DFT results

HSE06 run on Sn2Cr3Se8 (space group C2/m) finished: largest spin moment on one atom = 3.441 μB
optB88-vdW run on MgCr2O4 (space group I41/amd, #141) finished: largest spin moment on one atom = 2.607 μB [lab value: ordered moment 1.94 μB (for Cr, neutron diffraction)]
r2SCAN run on BaOsF6(11-20) slab (space group R-3m, #166), 3.8 Å thick finished: largest spin moment on one atom = 1.210 μB
r2SCAN run on MgNiP2O7 (space group C2, #5) finished: largest spin moment on one atom = 1.732 μB
PBEsol run on RbKAuSb (space group P21/m, #11), neutral vacancy on the potassium sublattice (V_K), 32 atoms per supercell (remark: doubtful: the result may have an error that comes from the set-up or the analysis) finished: largest spin moment on one atom = 0.034 μB
r2SCAN50 run on K2NiCl5 (space group I4mm, #107) finished: largest spin moment on one atom = 1.540 μB
mBEEF run on VAl4O7 (space group Cmcm, #63) finished: largest spin moment on one atom = 2.716 μB
HSE03 run on 2H-VSe2, 2D sheet, 1L finished: largest spin moment on one atom = 1.351 μB
r2SCAN run on PuOs2Si2(1 0 0) slab (space group I4/mmm, #139), 4.1 Å thick (remark: doubtful: the result may have an error that comes from the set-up or the analysis) finished: largest spin moment on one atom = 4.738 μB
r2SCAN run on Ba3As2O8 (space group R-3m, #166), oxygen-site phosphorus (P_O) (2-fold site), site fraction 1/16 (remark: doubtful: differences from other cells or methods may come from unequal k-meshes, smearings or other settings) finished: largest spin moment on one atom = 0.358 μB
vdW-DF2 run on Pu2O3 (space group P-3m1), (10-11) surface, 8.5 Å film finished: largest spin moment on one atom = 5.043 μB
WC run on CsMnBr3 (space group P63/mmc, #194) (remark: not the ground state) finished: largest spin moment on one atom = 4.499 μB [lab value: ordered moment 3.5 μB (CsNiCl3 type, for Mn, 4.5 K)]